* YLu [P-3m1], 4 + 4 superlattice: SevenNet-0 (machine-learned potential) volume 31.1 Å³/atom
* Pd$_{4}$AgAuSn$_{2}$ [#129], (2,2) superlattice: GGA-PBEsol volume 16.4 Å³/atom
* CdCN$_{2}$ [#166]: BEEF-vdW volume 14.0 Å³/atom [experimental value: volume = 13.10 Å³/atom (diffraction)]
* W$_{4}$Ir$_{2}$PtAg [#25]: r²SCAN volume 15.3 Å³/atom
* Nb$_{2}$MoRu$_{4}$Ag [#123]: r²SCAN volume 15.3 Å³/atom
* Ti6ZnSn [P4/mmm], 1 + 1 superlattice: r²SCAN volume 17.0 Å³/atom
* LuKF4 [No. 123]: LDA volume 13.8 Å³/atom
* Y4Zn2MgAl [P4/mmm], 2 + 2 superlattice: PET-OMAD-S (machine-learned potential) volume 23.2 Å³/atom
* La$_{2}$Se$_{3}$ [#11]: GGA-PBEsol volume 29.3 Å³/atom
* Mg$_{3}$ZnSe$_{2}$S$_{2}$ [#35], (1,1) superlattice: PET-MAD-S 1.6 (machine-learned potential) volume 23.6 Å³/atom
* HfZrAl$_{3}$ [#5], (4,4) superlattice: GGA-PBEsol volume 18.0 Å³/atom
* Y$_{2}$Ir$_{2}$Zn [#71]: r²SCAN volume 20.0 Å³/atom
* CaHfSb$_{2}$ [#166]: PET-OMat-S (machine-learned potential) volume 28.1 Å³/atom
* GaP [#136]: GGA-PBEsol volume 21.2 Å³/atom [experimental value: GaP (F-43m): volume = 20.24 Å³/atom (diffraction)]
* NiIn$_{2}$ [#140]: r²SCAN volume 18.6 Å³/atom
* TiMnV$_{4}$Mo$_{2}$ [#59], (2,2) superlattice: GGA-PBEsol volume 13.5 Å³/atom
* NbIrSi [F-43m]: PET-OMat-S (machine-learned potential) volume 17.6 Å³/atom [experimental value: NbIrSi (Pnma): volume = 14.76 Å³/atom (diffraction)]
* Sc$_{3}$Ru$_{2}$Fe [#123]: MACE-MPA-0 (machine-learned potential) volume 16.4 Å³/atom
* Sr$_{4}$Ag$_{4}$AsPBi$_{2}$ [#156], (1,1) superlattice: OFR2 volume 26.5 Å³/atom
* Ba$_{2}$MoWO$_{8}$ [#82], (1,1) superlattice: GGA-PBEsol volume 16.5 Å³/atom
* SnPbTe$_{2}$ [#164], (3,3) superlattice: GGA-PBEsol volume 32.8 Å³/atom
* UAs$_{2}$O$_{6}$ [#12]: HSE06+D3(BJ) volume 13.6 Å³/atom
* Pt$_{3}$Rh$_{3}$Mg$_{4}$In$_{2}$ [#123], (1,1) superlattice: HSE12 volume 15.6 Å³/atom
* CsAuHgTeSe [#39], (1,1) superlattice: HSE volume 36.0 Å³/atom
* SrY$_{2}$Se$_{2}$S$_{2}$ [#10], (3,3) superlattice: PET-MAD-S 1.6+D3(BJ) (machine-learned potential) volume 28.3 Å³/atom
* YScAu$_{2}$Cd$_{2}$ [#123], (1,1) superlattice: r²SCAN volume 21.0 Å³/atom
* Ba$_{6}$SnGeO$_{2}$ [#123], (1,1) superlattice: SevenNet-l3i5 (machine-learned potential) volume 33.1 Å³/atom
* Hf2Cu2SnSiP2 [P-4m2]: PET-MAD-S 1.6 (machine-learned potential) volume 16.0 Å³/atom
* CuAuSn [I4/mmm]: r²SCAN volume 18.1 Å³/atom
* cubic SrTiO$_{3}$ [#221]: PET-OMat-S (machine-learned potential) volume 12.3 Å³/atom [experimental value: volume = 11.85 Å³/atom (diffraction)]
* MgNd$_{2}$CoCd [#123]: PET-OMat-S (machine-learned potential) volume 27.4 Å³/atom
* PtAg$_{3}$ [#221]: r²SCAN volume 16.7 Å³/atom